DFT-r2SCAN predicts that trirutile zinc tantalate has a highest phonon frequency of 890 cm-1, a mean phonon frequency of 355 cm-1, a Debye temperature of the mean phonon frequency of 682 K, a widest phonon gap of 25 cm-1, a zero point energy of 66.1 meV/atom and an isochoric specific heat at 298 K of 0.328 J/(g K).
DFT-r2SCAN gives dimolybdenum nitride (P6_3/mmc) a highest phonon frequency of 590 cm-1, a mean phonon frequency of 304 cm-1, a Debye temperature of the mean phonon frequency of 583 K, a widest phonon gap of 117 cm-1, a zero point energy of 56.6 meV/atom and an isochoric specific heat at 298 K of 0.298 J/(g K).
DFT-r2SCAN predicts that CuCo3Sn2S8 (Imm2) (remark: may be too low, without LO-TO splitting) has a highest phonon frequency of 398 cm-1.
DFT-r2SCAN gives IrSiS (P21/c) a highest phonon frequency of 527 cm-1, a mean phonon frequency of 284 cm-1, a Debye temperature of the mean phonon frequency of 544 K, a widest phonon gap of 46 cm-1, a zero point energy of 52.7 meV/atom and an isochoric specific heat at 298 K of 0.250 J/(g K).
r²SCAN+rVV10 predicts that CrO3 (C2/c) has a highest phonon frequency of 1119 cm-1 and a highest longitudinal phonon frequency at gamma of 1118 cm-1.
DFT-r2SCAN predicts that Y2MnS4 (Fd-3m) has a highest phonon frequency of 341 cm-1, a highest longitudinal phonon frequency at gamma of 339 cm-1, a mean phonon frequency of 194 cm-1, a Debye temperature of the mean phonon frequency of 373 K, a widest phonon gap of 6 cm-1 and a zero point energy of 36.1 meV/atom.
Experiment gives WTe2 (Pmn21) a Debye temperature of 134 K (from the heat capacity). r²SCAN+rVV10 predicts that tungsten ditelluride (R3m) has a highest phonon frequency of 247 cm-1, a highest longitudinal phonon frequency at gamma of 246 cm-1, a mean phonon frequency of 145 cm-1, a Debye temperature of the mean phonon frequency of 278 K, a widest phonon gap of 16 cm-1 and a zero point energy of 27.0 meV/atom.
DFT-r2SCAN predicts that La2Fe2O3S2 (I4/mmm) has a highest phonon frequency of 551 cm-1, a mean phonon frequency of 234 cm-1, a Debye temperature of the mean phonon frequency of 449 K, a widest phonon gap of 0 cm-1, a zero point energy of 43.6 meV/atom and an isochoric specific heat at 298 K of 0.394 J/(g K).